1. MgAs₂ (magnesium arsenide) in I4₁22, sheared by +5.4% between the [110] and [001] axes: PET-OMat-S+D3(BJ) (machine-learned potential) strain-induced change in total energy 4.457 meV/atom, σ_shear 1.089 GPa
2. MnCo₄ intermetallic in I4/m: LDA (remark: doubtful) magnetization M 0.45 μ_B/atom
3. YScCu₂Ga₂ intermetallic in P-3m1, 6 GPa: HSE06 lowest zone-center optical phonon frequency (negative if imaginary) 95.42 cm-1
4. Ba₃Cr₂S₆ (barium chromium sulfide) in I4/mmm: optB88-vdW DOS near EF (about ±0.4 eV) 0.320 states/eV per atom, spin polarisation in the vicinity of the Fermi level 80.80 %, largest atomic spin magnetic moment 2.807 μB
5. KNaIn2Br4 in P2/m: PBEsol formation enthalpy -1.20 eV/atom
6. YAgNiGe₂ (yttrium silver nickel germanide) in I-4m2: OFR2 (remark: doubtful: it includes the strain energy of another functional's geometry) formation enthalpy -0.48 eV/atom
7. B3 beryllium telluride, sheared by +1.5% between the [110] and [001] axes: PBEsol (remark: without LO-TO splitting) highest Γ-point phonon frequency 477 cm-1 [observed: BeTe (F-43m): highest zone-centre phonon = 461 cm⁻¹ (film, Raman scattering)]
8. WCo in Pmma: MS-PBEl DOS near EF (about ±0.2 eV) 0.811 states/eV per atom, mean carrier speed at the Fermi energy 3.999 10⁵ m/s
9. BeS (beryllium sulfide) in P-3m1, under biaxial strain of -3% in the (0001) plane: HSE06+D3 calculated direct band gap 6.024 eV, strain-induced change in total energy 21.07 meV/atom, average in-plane stress (tensile positive) -7.492 GPa
10. SrAgBi in P-6m2: PET-OMat-S (machine-learned potential) mean atomic volume 31.9 Å³ per atom [observed: SrAgBi (P63/mmc): volume = 29.10 Å³/atom (diffraction)]
11. GeLi₂S₃SeTh in Pm: revTPSS reciprocal of the direction-averaged inverse hole effective mass 0.450 mₑ
12. ordered Hf₀.₂₅Ti₀.₇₅N in Pmmm: r²SCAN mean atomic volume 10.1 Å³ per atom
13. B1 gallium nitride, under biaxial strain of -3% in the (111) plane: LDA calculated direct band gap 3.281 eV [observed: unstrained GaN (2H, P63mc): band gap = 3.39 eV (300 K)]
14. Al₂AsGa₂N₃ in P3m1: LDA mean atomic volume 13.1 Å³ per atom
15. Al₂BiP in I-42d: PBEsol+D3(BJ) mean atomic volume 24.7 Å³ per atom
16. TiTa₂Cr intermetallic in P4/mmm: PBEsol (remark: without LO-TO splitting) highest Γ-point phonon frequency 249 cm-1
17. ordered Zr₀.₅Ti₀.₅PdCuIn in P-4m2: r²SCAN lowest zone-center optical phonon frequency (negative if imaginary) 32.96 cm-1
18. L12 HfPt3 in Pm-3m, -2.25% biaxial strain in the (001) plane: HSE06 DOS near EF (about ±0.2 eV) 0.045 states/eV per atom, strain-induced change in total energy 20.45 meV/atom, average in-plane stress (tensile positive) -9.759 GPa
19. ordered Hf₀.₂₅Ti₀.₇₅Sn₂ in P422: PET-OMat-S (machine-learned potential) formation enthalpy -0.21 eV/atom
20. A15 IrV₃ in Pm-3n, sheared by +1.5% between the [001] and [110] axes: HSE06 calculated band-gap energy 0.00 eV [observed: unstrained IrV3 (A15, Pm-3n): band gap = 0 eV (a metal, no gap)]
21. Mg₅ZnO₆ (magnesium zinc oxide) in P-3m1, under biaxial strain of +0.75% in the (0001) plane: r²SCAN Tr(κL)/3 at 300 K 14.34 W/m·K, lattice contribution to the thermal conductivity normal to the c axis at 300 K 17.10 W/m·K, phonon thermal conductivity along the c-axis at 300 K 8.817 W/m·K, average lattice thermal conductivity of the isotopically pure crystal at 300 K 15.09 W/m·K
22. WMo3Se8 in P-6m2, +0.75% uniaxial strain along [11-20]: GFN1-xTB (tight binding) (remark: doubtful: it relaxed to a cell whose proportions differ from the given one's by over 8%; without LO-TO splitting) highest Γ-point phonon frequency 300 cm-1
23. NiPtBr₆ (nickel platinum bromide) in R-3: r²SCAN (remark: not the ground state) magnetization M 0.25 μ_B/atom
24. C₆MoSi₅ in P3m1: LDA calculated band-gap energy 0.00 eV